Compound; Symmetry; Case; Theory; Result; experiment
monoclinic ordered In0.75Al0.25N; Pm; -; GFN1-xTB (tight binding); "modulus of rigidity (Hill average) 31.99 GPa; isotropic Young's modulus in the Voigt–Reuss–Hill (VRH) scheme 84.71 GPa; Poisson's ratio (Hill) 0.324; empirically estimated Vickers hardness 4.830 GPa; vL (polycrystal) 4.717 km/s; polycrystalline shear wave velocity 2.405 km/s"; -
Ga3P2As; P3m1; +0.8% biaxial strain in the (0001) plane; PBE+D3; hole eff. mass (directional harmonic avg.) 0.170 mₑ; -
trigonal CaH2O2; P-3m1; +1.5% biaxial strain in the (0001) plane; GW (G0W0 from PBE); computed bandgap energy 6.69 eV; -
hexagonal Al2W; P6222; on the lattice of WSi2; DFT (LDA); mean density of states in a window of roughly ±0.2 eV centred on EF 0.596 states/eV per atom; -
hexagonal TiWP2Cl2; P-6m2; on the lattice of WCrP2Cl2; DFT (LDA); mean density of states in a window of roughly ±0.2 eV centred on EF 0.731 states/eV per atom; -
Nb2O5; Pbam; -0.75% biaxial strain in the (001) plane; DFT (r2SCAN); atomic volume 16.9 Å3/atom; unstrained Nb2O5 (C2/c): volume 11.91 Å³/atom (diffraction)
Co; Fm-3m; -; DFT (r2SCAN); "mean density of states in a window of roughly ±0.2 eV centred on EF 0.654 states/eV per atom; average electron speed at the Fermi level 5.444 10⁵ m/s; spin polarization near the Fermi level -60.42 %; maximum atom-resolved spin moment 1.958 Bohr magnetons"; Co (cubic close-packed (fcc), nanocrystalline, Fm-3m): ordered moment 1.8 μB (film, 21.6 nm, for Co, 300 K, SQUID magnetometry)
1T-HfS2; P-3m1; +1% uniaxial strain along [1-100]; PBE+D3(BJ); atomic volume 21.7 Å3/atom; -
orthorhombic bismuth(III) oxide; Fdd2; -; PET-OMAD-S (machine-learned potential); "modulus of rigidity (Hill average) 19.07 GPa; isotropic Young's modulus in the Voigt–Reuss–Hill (VRH) scheme 50.45 GPa"; Bi2O3 (β (tetragonal)): Young's modulus 90 GPa (490 nm film on fused quartz, (021) oriented, nanoindentation)
CdMgTe2; P3m1; -; PBE+D3(BJ); atomic volume 33.6 Å3/atom; -
tetragonal PdCoHfSi2; I-4m2; -; DFT (PBE); atomic volume 14.7 Å3/atom; -
rhombohedral ordered Mg0.4Zn0.6S0.6Se0.4; R3m; -; MACE-MPA-0+D3(BJ) (machine-learned potential); formation energy per atom -1.00 eV per atom; -